First-principles data

- trigonal PSbZn (space group No. 156), cell parameters taken from HgSbP: rVV10 (remark: without LO-TO splitting) highest-frequency Γ mode without LO–TO splitting 306 1/cm
- Ba2GaBiO6 (space group Fm-3m): r2SCAN (remark: without LO-TO splitting) highest-frequency Γ mode without LO–TO splitting 673 1/cm
- rhombohedral MoO12Y6 (space group No. 148): r2SCAN (remark: without LO-TO splitting) highest-frequency Γ mode without LO–TO splitting 761 1/cm
- monoclinic Ag2CaP (space group No. 8): PBEsol (remark: without LO-TO splitting) highest-frequency Γ mode without LO–TO splitting 351 1/cm
- Ca2CdBi2 (space group Cmc21): PBEsol (remark: without LO-TO splitting) highest-frequency Γ mode without LO–TO splitting 219 1/cm
- rhombohedral ErSe2Tl (space group No. 166): SevenNet-l3i5 (machine-learned potential) (remark: without LO-TO splitting) highest-frequency Γ mode without LO–TO splitting 153 1/cm
- Rb4LiH5 (space group R-3m): PET-MAD-S 1.6+D3(BJ) (machine-learned potential) (remark: without LO-TO splitting) highest-frequency Γ mode without LO–TO splitting 851 1/cm
- PdNb2S4Se2 (space group C2/m), +1% uniaxial strain along [010]: r²SCAN+D3(BJ) (remark: without LO-TO splitting) highest-frequency Γ mode without LO–TO splitting 378 1/cm
- tetragonal Ni2Si2Sr (space group No. 139), (001) biaxial strain, ε = -2.4%: MACE-MPA-0 (machine-learned potential) (remark: without LO-TO splitting) highest-frequency Γ mode without LO–TO splitting 298 1/cm
- rhombohedral Al7As3P2Sb2 (space group No. 160), (10-10) biaxial strain, ε = +3%: PET-MAD-S 1.6 (machine-learned potential) (remark: without LO-TO splitting) highest-frequency Γ mode without LO–TO splitting 410 1/cm
- tetragonal Cu2GeMgTe4 (space group No. 121), (001) biaxial strain, ε = +1.5%: MACE-MPA-0 (machine-learned potential) (remark: without LO-TO splitting) highest-frequency Γ mode without LO–TO splitting 221 1/cm
- tetragonal CuFePd2 (space group No. 123), uniaxially strained by -0.75% along [001]: EAM (force field) (remark: without LO-TO splitting) highest-frequency Γ mode without LO–TO splitting 246 1/cm
- tetragonal PbSe2Sn (space group No. 123), (001) biaxial strain, ε = -0.8%: LDA (remark: without LO-TO splitting) highest-frequency Γ mode without LO–TO splitting 107 1/cm
- tetragonal BaBiFSr (space group No. 129): PBEsol (remark: without LO-TO splitting) highest-frequency Γ mode without LO–TO splitting 199 1/cm
- orthorhombic MgNbTi (space group No. 44): PBEsol (remark: without LO-TO splitting) highest-frequency Γ mode without LO–TO splitting 297 1/cm
- orthorhombic Cu2S3Si (space group No. 36), (010) biaxial strain, ε = +0.75%: r2SCAN (remark: without LO-TO splitting) highest-frequency Γ mode without LO–TO splitting 548 1/cm
- monoclinic LaTe2 (space group No. 14): PBEsol (remark: without LO-TO splitting) highest-frequency Γ mode without LO–TO splitting 153 1/cm
- orthorhombic Cd3Hg2S2Te3 (space group No. 44): r2SCAN (remark: without LO-TO splitting) highest-frequency Γ mode without LO–TO splitting 251 1/cm
- BN (space group F-43m), +2.25% shear strain between [110] and [001]: PBEsol (remark: without LO-TO splitting) highest-frequency Γ mode without LO–TO splitting 1077 1/cm; vs observed: unstrained BN (zinc blende (cubic), F-43m): highest zone-centre phonon = 1056 cm⁻¹ (Raman scattering)
- hexagonal Ca4ClIN2 (space group No. 187), uniaxially strained by -2% along [11-20]: PET-OMat-S (machine-learned potential) (remark: without LO-TO splitting) highest-frequency Γ mode without LO–TO splitting 481 1/cm
- RbSr2TaO5 (space group Immm): PBEsol (remark: without LO-TO splitting) highest-frequency Γ mode without LO–TO splitting 698 1/cm
- LaIrCu (space group P-6m2): PET-OMat-S (machine-learned potential) (remark: without LO-TO splitting) highest-frequency Γ mode without LO–TO splitting 213 1/cm
- tetragonal Sb2V (space group No. 140), (110) biaxial strain, ε = -3%: SG4 (remark: without LO-TO splitting) highest-frequency Γ mode without LO–TO splitting 289 1/cm
- cubic ordered Mg0.75Hg0.25Se (space group No. 215), (111) biaxial strain, ε = +1.6%: r2SCAN (remark: without LO-TO splitting) highest-frequency Γ mode without LO–TO splitting 293 1/cm